{"formula": "zinc telluride", "sg": "No. 216", "xc": "DFT-PBEsol", "calculated electronic band gap [eV]": 1.3, "experimental value": "band gap = 2.26 eV"}
{"formula": "InAl2P2As", "sg": "No. 119", "xc": "LDA (VWN)", "calculated electronic band gap [eV]": 1.4}
{"formula": "CaMg2Sb2 (calcium magnesium antimonide)", "sg": "No. 164", "case": "-0.5% equibiaxial strain in (0001)", "xc": "DFT (LDA)", "calculated electronic band gap [eV]": 0.8}
{"formula": "2H-SiC", "sg": "P63mc", "case": "at 6 GPa", "xc": "HSE03", "calculated electronic band gap [eV]": 2.9, "experimental value": "SiC (2H, P63mc) at ambient pressure: band gap = 3.2 eV"}
{"formula": "HP3-silicon disulfide", "case": "-3% equibiaxial strain in (001)", "xc": "HSE06@PBE", "calculated electronic band gap [eV]": 3.8}
{"formula": "BeSO4", "sg": "I-4", "case": "+1.2% biaxial strain in the (001) plane", "xc": "HSE06@PBE", "calculated electronic band gap [eV]": 9.0}
{"formula": "ordered Na0.5Li2.5Sb", "sg": "No. 156", "xc": "GW (G₀W₀@PBE)", "calculated electronic band gap [eV]": 1.2}
{"formula": "wurtzite AlN", "sg": "P63mc", "case": "+3% uniaxial strain along [11-20]", "xc": "DFT-HSE06", "calculated electronic band gap [eV]": 5.3, "experimental value": "unstrained AlN (wurtzite, P63mc): band gap = 6.28 eV (300 K)"}
{"formula": "BeCdSSe", "sg": "No. 156", "case": "-0.75% equibiaxial strain in (0001)", "xc": "revPBE", "calculated electronic band gap [eV]": 1.1}
{"formula": "ordered PtGe0.5Si0.5", "sg": "No. 123", "xc": "DFT-r2SCAN", "calculated electronic band gap [eV]": 0.0}
{"formula": "cubic gallium arsenide", "case": "+1.2% uniaxial deformation along [110]", "xc": "GW (G₀W₀@PBE)", "calculated electronic band gap [eV]": 1.2, "experimental value": "unstrained GaAs (F-43m): band gap = 1.43 eV (bulk)"}
{"formula": "MgIn2GeN4", "sg": "No. 82", "xc": "DFT-PBEsol", "calculated electronic band gap [eV]": 0.9}
{"formula": "zinc-blende aluminum antimonide", "xc": "GW (G₀W₀@PBE)", "calculated electronic band gap [eV]": 1.6, "experimental value": "band gap = 1.6 eV (zincblende, 0 K)"}
{"formula": "TaAg3 intermetallic", "sg": "No. 221", "xc": "DFT-PBEsol", "calculated electronic band gap [eV]": 0.0}
{"formula": "ordered Ga0.5Al0.5Sb", "sg": "No. 115", "case": "+2.4% equibiaxial strain in (001)", "xc": "HSE06@PBE", "calculated electronic band gap [eV]": 0.7}
{"formula": "BeZnSTe", "sg": "No. 160", "xc": "DFT-r2SCAN", "calculated electronic band gap [eV]": 1.3}